Computed values

| formula | symmetry | case | functional | remark | result | lab value |
|---|---|---|---|---|---|---|
| S2Se2SnTi | P2/m | - | PBE+D3(BJ) | - | atomic volume 22 Å³ per atom | - |
| KNbO6WZn | F-43m | - | PET-OMat-S (machine-learned potential) | - | atomic volume 13 Å³ per atom | - |
| ordered Ga0.5Al0.5N | P3m1 | (0001)-plane biaxial strain: +4.5% | DFT (PBE) | - | calculated VBM–CBM gap 2.3 eV | - |
| In3AlB2N6 | Cm | at 2.5 GPa | DFT (r2SCAN) | - | a-axis length 12.02 Å; b 3.139 Å; lattice parameter c 7.214 Å; ρ 6.011 g/cm³; nearest-neighbor distance averaged over all atoms 1.735 Å; min. N–1NN distance 1.488 Å | - |
| Cr3Si-type AsV3 | - | (110)-plane biaxial strain: +1% | PET-OMat-S (machine-learned potential) | - | lowest optical phonon frequency at Γ (imaginary shown as negative) 143.5 cm⁻¹ | - |
| CaF2 | Pnma | - | DFT (LDA) | - | electron effective mass m* 0.52 m_e | - |
| HfO4W | P4/mmm | -0.75% uniaxial strain parallel to [001] | SCAN | - | electronic density of states near the Fermi level (within about 0.2 eV) 0.581 states/eV per atom | - |
| PdTa | P4/nmm | - | DFT (PBE) | - | electronic density of states near the Fermi level (within about 0.2 eV) 0.551 states/eV per atom; average Fermi velocity 4.467 10⁵ m/s; Drude plasma energy ħω_p averaged over directions 4.808 eV; intraband plasma frequency ωp (E ∥ ab) 5.261 eV; intraband plasma frequency ωp (E ∥ c) 3.744 eV; direction-averaged ρλ 11.86 10⁻¹⁶ Ω m² | - |
| L10 FeNi | - | uniaxial [001] strain of +3%, laterally clamped | MACE-MPA-0 (machine-learned potential) | - | lowest optical phonon frequency at Γ (imaginary shown as negative) 152.8 cm⁻¹ | - |
| Ru | - | under 4 GPa pressure | PET-MAD-S 1.6 (machine-learned potential) | without LO-TO splitting | highest optical phonon frequency at Γ 239 cm⁻¹ | - |
| N2TaW | Pmm2 | Pmm2 ordered phase, 50% dissimilar pairs | PET-MAD-S 1.6 (machine-learned potential) | - | E_rel (reference: Pmm2 ordering, 33% unlike pairs) 2.708 meV/atom | - |
| gamma-Zn3P2O8 | P21/c | - | GLLB-SC | - | electron effective mass m* 0.47 m_e | - |
| ordered W0.5Mo0.5Te2 | - | two-dimensional structure, uniaxial strain of +1.5% in the sheet plane, transverse to the shortest primitive vector, no Poisson relaxation | DFT (PBE) | - | valence band maximum below the vacuum level 4.8 eV | - |
| 4H-Si | - | - | CHGNet 0.3.0 (machine-learned potential) | - | c44 41.55 GPa; νH 0.254; empirical-model Hv 6.652 GPa; polycrystalline P-wave velocity 7.633 km/s; isotropic aggregate VS 4.383 km/s; Debye temperature ΘD from the average sound velocity 531.0 K | Si (Fd-3m): Poisson's ratio = 0.28 (298 K), longitudinal speed of sound = 8430 m/s, transverse speed of sound = 5.84 km/s, Debye temperature = 640 K (bulk value); Si (diamond, Fd-3m): Knoop hardness = 1150 kgf/mm² (300 K) |
| scheelite-type GeHfO4 | - | - | DFT (PBE) | - | atomic volume 11 Å³ per atom | volume = 10.34 Å³/atom (diffraction) |
| coloradoite (HgTe) | - | - | CHGNet 0.3.0 (machine-learned potential) | - | atomic volume 37 Å³ per atom | volume = 33.70 Å³/atom (diffraction) |